Calculations on WMo₂ in P-1, #2 with PET-OMAD-S (machine-learned potential) yield a volume of 15.5 Å³ per atom.
Calculations on TiMo₃W₂PtAl in Pm, #6 with HSE06 yield a theoretical band gap of 0.00 eV.
With MACE-MPA-0 (machine-learned potential), we obtain for NaCa₂GaO₄ in I-42m, #121 (remark: doubtful: it relaxed to a cell whose proportions differ from the given one's by over 8%) a bulk modulus of 59 GPa.
Calculations on Fe₂NiZnP in P4/mmm, #123 with PET-OMat-S (machine-learned potential) (remark: not the ground state; without LO-TO splitting) yield a highest zone-center phonon frequency of 566 cm⁻¹.
With PET-OMat-S (machine-learned potential), we obtain for RhNi₃Cu₃Al in R3m, #160 a formation energy of -0.09 eV per atom.
Calculations on Co₇Sn in Fm-3m, #225 (lattice parameters set to Rh₇Sn values) with OFR2 yield a density of states within about 0.2 eV of the Fermi level of 0.905 states/eV per atom, a spin polarisation near the Fermi level of -52.58 % and a largest spin moment on one atom of 1.880 μB.
Calculations on BeHg₃STe₃ in Amm2, #38 with PET-OMat-S (machine-learned potential) yield a formation energy of -0.18 eV per atom.
Calculations on Mg6SnSiNF in F-43m (-2.4% uniaxial strain along [111]) with LDA+SOC yield a volume of 15.6 Å³ per atom.
With PBEsol, we obtain for MnNi in P4/mmm (on the lattice of MnPd) a density of states within about 0.4 eV of the Fermi level of 0.966 states/eV per atom and a largest spin moment on one atom of 3.607 μB.
With PBEsol+DMFT, we obtain for V₂NiAl₂B₂ in Cmmm, #65 (-3% biaxial strain in (001), no Poisson relaxation) a largest lasting moment of a d shell in the paramagnet of 0.202 μB, a largest instantaneous moment of a d shell of 1.806 μB and a mass enhancement of the quasiparticles of 1.226.
With r2SCAN, we obtain for KSc₂Cl₆ in P-31m, #162 a formation energy of -2.31 eV per atom.
With PBEsol, we obtain for Ag2Sn3Pb in Pn-3m a lowest optical phonon at the zone centre (negative if imaginary) of 25.76 cm⁻¹.
With AM05, we obtain for L12 LaSn₃ (remark: without LO-TO splitting) a highest zone-center phonon frequency of 150 cm⁻¹.
With HSE06, we obtain for NiAs-type MgTe in P63/mmc (+3% biaxial strain in the (0001) plane) a mean electron effective mass of 0.27 electron masses.
With r2SCAN, we obtain for CuSbAs₂ in I-42d, #122 (biaxially strained by -3% in the (001) plane) a strain normal to the (001) plane of 3.254 %.
Calculations on C₄H₁₀N₂O₄ in Pccn, #56 (biaxially strained by -1% in the (010) plane) with PET-MAD-S 1.6+D3(BJ) (machine-learned potential) yield a volume of 8.3 Å³ per atom. As measured, unstrained C4H10N2O4 (Pccn) has a volume of 8.60 Å³/atom (293 K, diffraction).
With vdW-DF, we obtain for InAl3P3As in P3m1 (remark: doubtful: it includes the strain energy of another functional's geometry) a formation energy of -0.57 eV per atom.
Calculations on C16H10HgN4O2 in P-1 (at 2 GPa) with LDA yield a theoretical smallest direct gap of 1.577 eV.
With SCAN, we obtain for TiVO₃ in Pm-3m, #221 (remark: not the ground state) a theoretical band gap of 0.00 eV.
With optPBE-vdW, we obtain for Bi₂S₃ in P2₁/m, #11 a median energy of the optical transitions of 3.329 eV.
With OFR2, we obtain for Ce₂N₂Cl₅ in Cmmm, #65 (P = 4 GPa) (remark: doubtful) a density of states within about 0.2 eV of the Fermi level of 0.917 states/eV per atom.
Calculations on LaTaO₄ in Cmc2₁, #36 (+1.5% [100] uniaxial strain) with SevenNet-0+D3(BJ) (machine-learned potential) yield a volume of 13.8 Å³ per atom. Measurements on unstrained LaTaO4 (Cmc21) find a volume of 13.61 Å³/atom (diffraction).
Calculations on La₂RhIn₄Ge₂ in I4/mmm, #139 with r2SCAN+D3(BJ)+SOC yield a density of states within about 0.2 eV of the Fermi level of 0.396 states/eV per atom.
With rev-vdW-DF2, we obtain for PCl₅ in P4/nmm, #129 a theoretical band gap of 0.99 eV.
Calculations on TiNbMo5 in Fmm2 with MACE-MPA-0 (machine-learned potential) (remark: without LO-TO splitting) yield a highest zone-center phonon frequency of 232 cm⁻¹.
With HISS, we obtain for Ba2MnTeO6 in P4/mmm (P4/mmm order with 33% unlike pairs) a net magnetic moment of 0.40 μB per atom.
Calculations on Ba₃Cu₂P₄ in C2/m, #12 (lattice parameters set to Ba₃Ag₂P₄ values) with optB88-vdW yield a density of states within about 0.2 eV of the Fermi level of 0.163 states/eV per atom.
With PBEsol+D3(BJ), we obtain for Au₂C₂N₂SeS in Pm, #6 (remark: doubtful: it includes the strain energy of another functional's geometry) a formation energy of 0.55 eV per atom.
With HISS, we obtain for Rh4Pt6Ni2CuAu3 in P1 a theoretical band gap of 0.00 eV.
Calculations on TiGeO4 in C2/m with PBEsol yield a theoretical smallest direct gap of 3.080 eV.
Calculations on Hf₃Ti₃Ni₄Zn₂ in I4/mmm, #139 (I4/mmm ordering, 100% unlike pairs) with r2SCAN yield a volume of 15.2 Å³ per atom.
With optB88-vdW, we obtain for Au₈In₃Sn in R3m, #160 (remark: doubtful: it includes the strain energy of another functional's geometry) a formation energy of -0.03 eV per atom.